Simulation summary

MoCo5Al2 (No. 166) / r²SCAN (remark: doubtful) / V/N: 12.0 Å^3/atom
Zr6AlCrO2 (No. 38) / GGA-PBEsol / V/N: 16.4 Å^3/atom
Ca2TeSe (P4/mmm) / AM05 / V/N: 26.7 Å^3/atom
CrNi2 (No. 62) / HSE06 / V/N: 10.5 Å^3/atom
bilayer nickelate La-326, pressurized to 4 GPa / MACE-MPA-0 (machine-learned potential) / V/N: 14.0 Å^3/atom [expt.: La3Ni2O6 (I4/mmm) at ambient pressure: volume 13.83 Å³/atom (298 K, diffraction)]
KYIn2Cl6 (No. 146), ordered, space group R3, 70% unlike pairs / PET-MAD-S 1.6 (machine-learned potential) (remark: doubtful: it relaxed to a cell whose proportions differ from the given one's by over 8%) / V/N: 33.2 Å^3/atom
Hf2ZrSe4Te2 (P-3m1), +1% biaxial strain in the (0001) plane / r2SCAN+D3(BJ) / V/N: 27.5 Å^3/atom
Cu2AlBS4 (No. 1) / r²SCAN / V/N: 16.3 Å^3/atom